{"compound": "MoWSe3Te", "space_group": "P3m1, trigonal", "system": "neutral vacancy on the selenium sublattice (site 1 of 3), 24-atom cell", "method": "B3LYP", "theoretical maximum gap around the Fermi energy [eV]": 0.890, "theoretical occupied-unoccupied gap [eV]": 0.890}
{"compound": "Pt-Co-Ni-Al compound PtCo2NiAl4", "space_group": "P4/mmm, tetragonal", "method": "GGA-PBE", "N(E) within ~0.4 eV of E_F [states/eV per atom]": 0.481}
{"compound": "Co3NiSi8", "space_group": "Cmmm", "system": "neutral B interstitial, 24-atom cell", "method": "GGA-PBE", "maximum change in position of a host atom [angstrom]": 1.676}
{"compound": "In6Se5S", "space_group": "Cm, monoclinic", "system": "neutral vacancy on the selenium sublattice (site 1 of 5), 36-atom cell, from the pure elements", "method": "r²SCAN+D3(BJ)-ATM", "remark": "doubtful: it includes the strain energy of another functional's geometry", "defect formation energy [eV]": 2.6}
{"compound": "W-Mo compound WMo", "space_group": "Cmmm, orthorhombic", "system": "(010) surface, 9.0 Å film", "method": "PET-MAD-S 1.6 (machine-learned potential)", "specific surface energy [J m⁻²]": 3.2}
{"compound": "zirconium(III) bromide (ZrBr3)", "space_group": "P63/mcm, hexagonal", "method": "DFT-LDA", "remark": "doubtful", "N(E) within ~0.4 eV of E_F [states/eV per atom]": 0.343}
{"compound": "Na4Zn3HgAs4", "space_group": "I-42m", "method": "r²SCAN", "E_f [eV/atom]": -0.5}
{"compound": "Cs2PtCl6", "space_group": "Fm-3m", "system": "neutral Li interstitial, 36-atom cell, from the pure elements", "method": "r²SCAN+D3(BJ)", "remark": "doubtful: it includes the strain energy of another functional's geometry", "defect formation energy [eV]": -1.5}
{"compound": "Sn4Si4C5Ge3", "space_group": "Pm, monoclinic", "method": "DFT-LDA", "N(E) within ~0.4 eV of E_F [states/eV per atom]": 0.135}
{"compound": "Ge", "space_group": "Ia-3", "measured": "density 5846 kg/m³ (δ, cubic, metastable, decompressed from high pressure), a = 6.932 Å", "method": "GGA-PBE", "theoretical density [g/cc]": 5.495, "mean nearest-neighbour distance [angstrom]": 2.478, "a [angstrom]": 7.055, "mean bond length at the Ge site for 4-fold coordination [angstrom]": 2.523}
{"compound": "MgZnTe2", "space_group": "Pmn21", "system": "neutral Mg vacancy, 32-atom cell", "method": "GGA-PBE", "remark": "doubtful: the moment doesn't fit the electron count, so bands are partly filled on this k-mesh", "total magnetic moment per cell [Bohr magnetons]": 1.248, "max. atomic spin moment m_s [Bohr magnetons]": 0.140}
{"compound": "magnesium scandium platinum silicide (MgScPtSi)", "space_group": "P63mc, hexagonal", "method": "DFT-LDA", "theoretical band-gap energy [eV]": 0.0}
{"compound": "GaSc3N4", "space_group": "P4/mmm", "system": "Si substituting for N (next to 6 Sc), 6.25% Si", "method": "WC", "remark": "doubtful", "total magnetic moment per cell [Bohr magnetons]": 0.000, "max. atomic spin moment m_s [Bohr magnetons]": 0.000}
{"compound": "RuO2", "space_group": "P42/mnm", "system": "Cl substituting for O, 1 in 16", "method": "GGA-PBEsol", "a [angstrom]": 4.535, "unit-cell parameter c [angstrom]": 3.118, "average nearest-neighbor distance at the 3-coordinate dopant site [angstrom]": 2.201, "relative change in volume per atom [%]": 3.857}
{"compound": "zirconium(IV) oxide (ZrO2)", "space_group": "P42/nmc, tetragonal", "system": "(100) surface, 7.1 Å film", "measured": "ZrO2 (phase not stated): electron affinity 2.07 eV", "method": "DFT-LDA", "electron affinity χ [eV]": 2.6}
{"compound": "Cs-Rb compound CsRb", "space_group": "P4/mmm, tetragonal", "system": "(100) surface, 10.4 Å film", "method": "GGA-PBE", "N(E) within ~0.2 eV of E_F [states/eV per atom]": 1.099}